Computed values

Q: What does B3LYP give for In₂Li₂SiSe₆ in No. 9?
A: The unit-cell edge length a is 13.018 angstrom, the unit cell dimension b is 7.629 angstrom, the c lattice constant is 12.974 angstrom and the β is 109.59 degrees.
When In2Li2SiSe6 (Cc) is measured, a = 12.621, b = 7.379, c = 12.58 Å (single crystal, 296 K, single-crystal diffraction, on the paper's own axes).

Q: What does DFT (PBEsol) give for spinel zinc thiochromite?
A: The unit-cell edge length a is 9.849 angstrom.
In experiments on ZnCr2S4 (Fd-3m), a = 9.94 Å (H1_1 (spinel type), diffraction).

Task: estimate the DFT (r2SCAN) result for iridium sesquisulfide in No. 60.
Answer: unit-cell edge length a 8.501 angstrom and c lattice constant 6.166 angstrom

Q: What does hybrid DFT (HSE06) give for L12 Rh₃Ta?
A: The unit-cell edge length a is 3.848 angstrom.
When it is measured, a = 3.86 Å.

Q: What does revPBE give for Ta5Ge3 in I4/mcm?
A: The unit-cell edge length a is 6.690 angstrom and the c lattice constant is 12.153 angstrom.
When Ta5Ge3 (I4/mcm) is measured, a = 6.599, c = 12.01 Å (α).

Task: estimate the DFT (LDA) result for orthorhombic dicalcium germanide.
Answer: unit-cell edge length a 7.350 angstrom, unit cell dimension b 4.752 angstrom and c lattice constant 8.815 angstrom
Experiment gives it a = 7.734, b = 4.834, c = 9.069 Å (diffraction, on the paper's own axes).

Task: estimate the DFT (r2SCAN) result for CuTlSe₂ in No. 122.
Answer: unit-cell edge length a 5.891 angstrom and c lattice constant 11.845 angstrom
As measured, it has a = 5.844, c = 11.65 Å (chalcopyrite, L.T., 298 K).

Task: estimate the BLYP result for 3R-CuLaO₂.
Answer: unit-cell edge length a 3.911 angstrom and c lattice constant 17.251 angstrom
Experiment gives it a = 3.833, c = 17.092 Å (delafossite).